B4C [Cm]
functional: AFQMC on cohesion (with the RPA's size correction)
atomisation energy per atom calculated with AFQMC: 6.43 eV per atom
correlation share of E_coh: 26 %
experiment: B4C (R-3m): cohesive energy 3020 kJ/mol, or 6.26 eV per atom

FeSi-type RuGe
functional: DFT-r2SCAN
mass density: 10.09 g/cc
cohesive energy per atom: 5.35 eV per atom

Zn3TeSe2 [I-4m2]
functional: DFT-HSE06
calculated direct band gap: 2.11 eV

BaTiAs2 [R-3m]
functional: DFT-r2SCAN
magnetic moment: 0.00 Bohr magnetons per atom

Mn2VF6 [P-31m]
functional: r2SCAN+U
formation enthalpy: -2.93 eV per atom

K6BeSi8 [Pa-3]
functional: DFT-HSE06
calculated direct band gap: 2.31 eV

BaAg4 [I4/mmm]
functional: DFT-r2SCAN
magnetic moment: 0.00 Bohr magnetons per atom

PaFe2 [Fd-3m]
functional: DFT-r2SCAN
formation enthalpy: -0.01 eV per atom

Sr2Y2Se5 [C2/m]
functional: DFT-r2SCAN
mass density: 4.50 g/cc
energy relative to the most stable decomposition products: 27 meV/atom
cohesive energy per atom: 4.99 eV per atom

La2ScAs [I4/mmm]
functional: DFT-r2SCAN
mass density: 5.59 g/cc
cohesive energy per atom: 4.56 eV per atom
total density of states (TDOS) at EF: 0.921 per eV per atom

Co2Pt8Be7Ga3 [Pmmm], treated as non-magnetic
functional: DFT-r2SCAN
shear modulus G: 77.7 GPa
elastic modulus: 208 GPa

Pd3AgAuZn4Al [P4mm]
functional: r2SCAN+rVV10
mass density: 10.49 g/cc
energy relative to the most stable decomposition products: 19 meV/atom
cohesive energy per atom: 3.55 eV per atom
total density of states (TDOS) at EF: 0.30 per eV per atom

Lu2MnFeO6 [P21/c]
functional: DFT-r2SCAN
mean atomic volume: 10.9 Å³ per atom

Th14Hf7TiO44 [P1]
functional: DFT-r2SCAN
formation enthalpy: -4.00 eV per atom

CuBe4N3 [R-3m]
functional: DFT-HSE06
calculated band gap: 2.01 eV

KMn3Fe2O8(OH)3 [P63/m]
functional: r2SCAN+U
shear modulus G: 64.3 GPa
elastic modulus: 165 GPa

Ba3Cu2O5 [Pmmn]
functional: DFT-r2SCAN
maximum local magnetic moment: 0.47 μB
μ_0M_s: 0.00 T
E(lowest non-FM order) − E(FM): -64 meV per magnetic atom

Ba4Zn3Fe2Si3O16 [P21]
functional: DFT-r2SCAN
mass density: 4.76 g/cc
energy relative to the most stable decomposition products: 58 meV/atom
cohesive energy per atom: 5.50 eV per atom

Sr2ON2 [I41/amd]
functional: DFT-r2SCAN
mean atomic volume: 16.1 Å³ per atom

Th2TiWN6 [R3], no spin
functional: DFT-r2SCAN
calculated band gap: 1.86 eV

Bi2CoMnO6 [R3]
functional: r2SCAN+U
shear modulus G: 51 GPa
elastic modulus: 134 GPa

VSi4C5 [I-4], double counting: fixed, bands: pbesol, kelvin: 600
functional: PBEsol+DMFT at 600 K with a fixed double counting, paramagnetic
PM-state E_gap (DMFT): 0.0 eV
DMFT mass enhancement: 1.90
DMFT Sommerfeld coefficient Cel/T per formula unit: 24.8 mJ/(mol K²)
DMFT long-time local moment along one axis in the paramagnetic state, maximum over sites: 0.85 μB
largest DMFT instantaneous on-site magnetic moment (z component): 1.82 μB

CoSn2O6 [P21212]
functional: r2SCAN+U+rVV10
mean atomic volume: 11.1 Å³ per atom

Sc2MoFe3 [R-3m], double counting: fixed, bands: r2scan, kelvin: 600
functional: r2SCAN+DMFT at 600 K with a fixed double counting, paramagnetic
PM-state E_gap (DMFT): 0.0 eV
DMFT long-time local moment along one axis in the paramagnetic state, maximum over sites: 0.70 μB
largest DMFT instantaneous on-site magnetic moment (z component): 1.91 μB

CuIrO2 [R-3m]
functional: DFT-r2SCAN
mean atomic volume: 10.5 Å³ per atom

Y4O5 [C2]
functional: DFT-r2SCAN
mean atomic volume: 16.7 Å³ per atom

CaPb2SnTe4 [P4/mmm], start: HSE06
functional: G0W0@HSE06 with spin-orbit coupling
energy margin of the topological classification (G0W0): 0.02 eV
signed inversion gap at the G0W0 level (negative when bands are inverted): 0.02 eV
lasting inversion energy from one-shot GW: 0.02 eV

YNb3O6 [P1]
functional: DFT-r2SCAN
magnetic moment: 0.00 Bohr magnetons per atom

NiW2O7 [P21]
functional: r2SCAN+U+rVV10
remark: the magnetic order is undecided
magnetic moment: 0.20 Bohr magnetons per atom

PON [Cmcm]
functional: DFT-r2SCAN
formation enthalpy: -1.04 eV per atom
experiment: PON (alloy, I-42d): formation enthalpy -1.284 eV/atom (298 K, high-temperature solution calorimetry in sodium molybdate melt)

Ta3MoS8 [Cm]
functional: r2SCAN+rVV10
mean atomic volume: 19.1 Å³ per atom

Ir2PdGe [P4/mmm]
functional: DFT-r2SCAN
magnetic moment: 0.00 Bohr magnetons per atom